Simulation summary

At the PBEsol level, YOs2B2 (space group #70) shows a mass density of 11.38 g/cc and a N(E_F) of 0.31 per eV per atom.

At the r²SCAN+rVV10 level, a (10-10) slab of Ba3YTe2Se3 (space group #193) shows a surface energy of 0.53 J/m2.

At the PBE level, a (331) slab of LiPt2Al (space group #225) shows a surface energy of 1.39 J/m2.

At the r²SCAN+rVV10 level, a (001) slab of Ca2InN (space group #63) shows an E_vac − E_F of 3.41 eV.

According to PBE, the Σ3(111) grain boundary in vanadium with segregated nitrogen has an energy change on solute segregation of -0.428 eV per solute, a grain boundary embrittling potency of -0.696 eV per solute, a segregation energy of the most weakly bound solute of -0.428 eV and an excess volume per GB area ΔV/A of 0.158 angstrom.

At the HSE06 level, TlGaO2 (space group R32) shows a calculated band gap of 3.17 eV.

At the DD-r²SCANH level, α-BeSO4 shows a DD-r²SCANH direct–fundamental gap difference E_g,dir − E_g of 0.31 eV.

In experiments on PbO2 (P42/mnm), the volume is 13.87 Å³/atom (diffraction). According to r²SCAN+rVV10, β-PbO2 (space group P42/mnm) has an atomic volume of 14.0 Å³ per atom.